Simulation summary

crystal & symmetry & system & functional & remark & result & measured \\
\hline
AlCuGaTe₄ & P222 & - & HSE06 & - & density of states within about 0.2 eV of the Fermi energy 0.383 states/eV per atom & - \\
Cd₂O₈Pd₂Pt & C2/m & on the lattice of Pd2PtZn2O8 & r²SCAN & - & optical absorption threshold at 10 per micron 2.004 eV; reflectance R at λ = 589 nm 31.63 %; real part of the complex refractive index at 589 nm 3.439; k at 589 nm 0.646; real part of the complex refractive index at 193 nm 1.600; k at 193 nm 1.712 & - \\
TaAg5 & P-62m & - & PET-OMat-S (machine-learned potential) & without LO-TO splitting & maximum zone-center phonon frequency (no LO-TO splitting) 162 1/cm & - \\
O₅V₂ & Pbam & - & PET-MAD-S 1.6 (machine-learned potential) & - & atomic volume 13.9 A^3/atom & O5V2 (Pmmn): volume = 12.65 Å³/atom (diffraction) \\
C₁₆H₁₀ZnN₄S₄ & C2 & +2% biaxial strain in the (010) plane, other dimensions held & HSE06+D3(BJ) & - & theoretical direct band gap 3.734 eV; mh* (harmonic average over directions) 4.004 m_0 & - \\
Al₆CuNi₃ & P3m1 & - & HSE06 & - & theoretical VBM–CBM gap 0.00 eV & - \\
ordered In₀.₇₅Ga₀.₂₅S & Cm & +2% biaxial strain in the (100) plane, other dimensions held & r²SCAN+D3(BJ) & - & theoretical direct band gap 0.956 eV & - \\
Te₄Ti₅ & I4/m & -1% uniaxial strain along [110] & PBEsol & - & atomic volume 20.5 A^3/atom & unstrained Te4Ti5 (I4/m): volume = 21.65 Å³/atom (diffraction) \\
As₃PTe₆ & P2₁/m & - & PBEsol & - & ΔHf 0.05 eV/atom & - \\
F₅SnV & Immm & spins alternating (110) planes & HSE06 & doubtful: the cells may be in different spin or electronic states, so their differences needn't come from the stated change & theoretical VBM–CBM gap 3.37 eV & - \\
Au₂GeS₄Zn & Pmn2₁ & - & r²SCAN & - & atomic volume 21.8 A^3/atom & - \\
Fe3Co4Ga & P4/mmm & - & MACE-MPA-0 (machine-learned potential) & - & bulk modulus B0 205 GPa & - \\
BaRu2SnO6 & P4/mmm & - & SevenNet-0 (machine-learned potential) & without LO-TO splitting & maximum zone-center phonon frequency (no LO-TO splitting) 556 1/cm & - \\
Co3N & P6322 & +0.8% biaxial strain in the (10-10) plane & HSE06 & - & theoretical VBM–CBM gap 0.00 eV & - \\
Cd₆LaSc & P4/mmm & -1.6% biaxial strain in the (001) plane & PET-OMAD-S (machine-learned potential) & - & atomic volume 22.3 A^3/atom & - \\
N₂Sn₂TiY₃ & P3m1 & - & HSE06 & - & density of states within about 0.2 eV of the Fermi energy 0.360 states/eV per atom & - \\